Simulation summary

compound & symmetry & system & method & volume per atom [Å³/atom] & experiment \\
\hline
NaCl-type SrO & - & +1.2% (110) biaxial strain & rigid-ion Morse (force field) & 17 & unstrained SrO (Fm-3m): volume = 17.18 Å³/atom (diffraction) \\
Na2YScSeS3 & Pm & - & r2SCAN & 22 & - \\
Be₆TeO₅ & No. 157 & - & PBEsol & 9 & - \\
VKF₂Cl₂ & No. 123 & - & r2SCAN & 20 & - \\
Mo3Sn & P4/mmm & - & N12 & 16 & - \\
Pb3MgSe2Te2 & R3m & - & LDA & 28 & - \\
H₃F₂ & No. 1 & at a pressure of 4.5 GPa & rVV10 & 8 & - \\
Al₃NPAs & No. 156 & at a pressure of 16 GPa & MACE-MPA-0 (machine-learned potential) & 15 & - \\
Zn₂CuZr₃ & No. 99 & - & MACE-MPA-0 (machine-learned potential) & 18 & - \\
SnIn₅Sb₃Te & No. 1 & - & HSE06 & 36 & - \\
NaBTiO₄ & No. 82 & - & r2SCAN & 13 & - \\
Cu₂ZrY & No. 38 & - & r2SCAN & 19 & - \\
As₄Se₃ & No. 166 & - & r²SCAN+D3(BJ) & 23 & - \\
Cs2NaInI4 & P2/m & - & PBEsol & 45 & - \\
CdNa₂GeS₄ & No. 121 & - & PBEsol & 21 & - \\
SrBa₂SiCl₂ & No. 71 & - & rVV10 & 34 & - \\